Calculated properties

| formula | symmetry | case | expt. | method | remark | result |
|---|---|---|---|---|---|---|
| BaSrTi<sub>2</sub>O<sub>6</sub> | Fm-3m | - | - | SevenNet-0 (machine-learned potential) | - | K<sub>0</sub> 163 GPa |
| TiNbC<sub>2</sub> | P-6m2 | - | - | PBE | - | atomic volume 11.2 Å3/atom |
| AuAlO<sub>2</sub> | P4/mmm | - | - | LDA | doubtful: it includes the strain energy of another functional's geometry | heat of formation -1.29 eV/atom |
| Nowotny–Juza LiZnP | - | - | - | LDA | - | Poisson's ratio (Voigt–Reuss–Hill average) 0.193; aggregate compressional wave velocity V<sub>P</sub> 6.324 km/s; polycrystalline shear wave velocity 3.900 km/s; Debye temperature (elastic) 522.6 K |
| AlTaO<sub>4</sub> | C2/c | external pressure of 3 GPa | AlTaO4 (C2/m) at ambient pressure: volume 11.73 Å³/atom (diffraction) | PBEsol | - | atomic volume 9.3 Å3/atom |
| ordered InAs<sub>0.5</sub>Sb<sub>0.5</sub> | P3m1 | external pressure of 3 GPa | - | r²SCAN | without LO-TO splitting | highest phonon wavenumber at q = 0 (without LO–TO splitting) 219 cm^-1 |
| ZrSi<sub>4</sub>C<sub>5</sub> | I-4 | - | - | PET-MAD-S 1.6 (machine-learned potential) | - | min. optical phonon freq. at Γ (imag. as negative) 239.6 cm^-1 |
| PdAu<sub>7</sub> | Fm-3m | - | - | PBE | - | DOS within ~0.2 eV of E<sub>F</sub> 0.299 states/eV per atom |